Computed values

ScZrAu4 (space group P4/mmm) by DFT (r2SCAN) → mean interband ε2 from 800 to 2500 nm 16
K3HgNi2F9 (space group P-3m1) by r2SCAN+U → magnetic moment 0.00 μB per atom
Y3IrCu2Al3 (space group P-62m) by DFT (r2SCAN) → shear modulus 34.7 GPa, Young's modulus 92.6 GPa, Poisson ratio 0.33, density 6.38 g/cm³, hydrostatic bulk modulus 93.3 GPa, universal anisotropy index 0.43
MgRh2B (space group Pmma) by DFT (r2SCAN) → reflectance (450 nm) 43 %, reflectance (550 nm) 50 %, reflectance (633 nm) 53 %, reflectance (650 nm) 53 %
Ra2MgTeO6 (space group Fm-3m) by DFT (r2SCAN) → distance to the next valence band 0.00 eV
Ba3ScAl2O8 (space group C2/m) by DFT (r2SCAN) → nearest neighbours (Al–O) 1.76 Å, nearest neighbours (Sc–O) 2.10 Å, nearest neighbours (Ba–O) 2.56 Å
Fe3N (space group C2221) by DFT (r2SCAN) → log moment slope with log volume 0.81, hydrostatic bulk modulus 168 GPa; vs experiment: Fe3N (P6322): bulk modulus = 154 GPa (powder, synchrotron X-ray diffraction in a diamond anvil cell)
La2Ru2Si2C (space group C2/m) by DFT (r2SCAN) → interband ε2 (3 eV) 14, interband ε2 (5 eV) 8.3